Calculated properties

- SrCaTi₂O₆ (Pmn2₁, orthorhombic), spin-paired calculation: r2SCAN+rVV10 volume per atom 11.5 Å^3/atom
- pyrite-type silicon diphosphide: hybrid DFT (HSE06) volume per atom 15.4 Å^3/atom [measured: volume = 15.28 Å³/atom (diffraction)]
- LiAlF4 (F-43m): PBE0 volume per atom 22.6 Å^3/atom
- SrY₃Pd₄ (Im-3m, cubic): DFT (PBEsol) volume per atom 21.4 Å^3/atom
- ThCr2Si2-type SrCo₂Si₂ (I4/mmm, tetragonal): DFT (r2SCAN) volume per atom 16.5 Å^3/atom
- Pb3MgI8 (R-3m): optB86b-vdW volume per atom 40.0 Å^3/atom
- Mg₂PtCu (Fm-3m, cubic): DFT (PBEsol) volume per atom 15.2 Å^3/atom
- Sc₂WO₆ (P2₁2₁2, orthorhombic): DFT (r2SCAN) volume per atom 11.7 Å^3/atom
- La₂SnS₄ (I-42d, tetragonal): DFT (r2SCAN) volume per atom 24.1 Å^3/atom
- Cr₂Ti₂CN₃ (R-3m, rhombohedral): DFT (r2SCAN) volume per atom 9.4 Å^3/atom
- CsIF6 (R-3): r2SCAN+rVV10 volume per atom 17.9 Å^3/atom
- beta-gallium(III) oxide (C2/m, monoclinic): hybrid DFT (HSE06) volume per atom 10.5 Å^3/atom [measured: volume = 10.44 Å³/atom (273 K, diffraction)]
- GeF₃ (P2₁, monoclinic): PBE0 volume per atom 16.2 Å^3/atom
- Mg₂GaSbO₆ (R3, rhombohedral): DFT (r2SCAN) volume per atom 10.4 Å^3/atom
- NaBiO₂ (R-3m, rhombohedral): DFT (r2SCAN) volume per atom 15.0 Å^3/atom [measured: NaBiO2 (C2/c): volume = 15.60 Å³/atom (diffraction)]
- ferroelectric lithium tantalate: PBE0 volume per atom 10.5 Å^3/atom [measured: volume = 10.56 Å³/atom (diffraction)]
- PuMgRh2 (Fm-3m): DFT (r2SCAN) volume per atom 17.8 Å^3/atom
- Zr₂CSb (P6₃/mmc, hexagonal): DFT (PBEsol) volume per atom 17.5 Å^3/atom
- AlCH (P4/nmm, tetragonal): rev-vdW-DF2 volume per atom 10.9 Å^3/atom
- Na3TaO4 (C2/m): DFT (r2SCAN) volume per atom 14.3 Å^3/atom
- terbium monotelluride (Fm-3m, cubic): DFT (r2SCAN) volume per atom 29.3 Å^3/atom [measured: volume = 28.51 Å³/atom (diffraction)]
- Ca5P8 (C2/m): DFT (r2SCAN) volume per atom 22.5 Å^3/atom
- TlPbTe₂Cl₂ (P4mm, tetragonal): optB86b-vdW volume per atom 30.1 Å^3/atom
- Rb2AuBi (Cmcm): DFT (r2SCAN) volume per atom 39.8 Å^3/atom
- Li₂Sr₂SbP (P-6m2, hexagonal): r2SCAN+rVV10 volume per atom 24.9 Å^3/atom
- antimony(III) oxyfluoride (Aem2, orthorhombic): r2SCAN+D4 volume per atom 17.1 Å^3/atom [measured: SbOF (Pnma): volume = 16.62 Å³/atom (diffraction)]
- ThAsN (I4/mmm, tetragonal): DFT (r2SCAN) volume per atom 21.1 Å^3/atom
- BiMgO(BO3) (Pnma): hybrid DFT (HSE06) volume per atom 11.4 Å^3/atom
- Ca₂CdAs₂ (Cmc2₁, orthorhombic): hybrid DFT (HSE06) volume per atom 25.7 Å^3/atom [measured: volume = 25.44 Å³/atom (296 K, diffraction)]
- IrSBr (Pmmn, orthorhombic): r2SCAN+rVV10 volume per atom 21.9 Å^3/atom
- LiYCu₄Te₄ (P2/m, monoclinic): r2SCAN+rVV10 volume per atom 22.0 Å^3/atom
- AgSiBTe₄ (I-4, tetragonal): r2SCAN+rVV10 volume per atom 27.1 Å^3/atom